compound & space group & theory & result & lab value \\
\hline
Ni$_2$YB$_2$C & I4/mmm & r2SCAN+rVV10 & V/N 10.7 Å³ per atom & - \\
C15 Laves phase V$_2$Ta & - & vdW-DF3-opt2 & cell length a 7.078 angstrom & a = 7.16 Å (diffraction) \\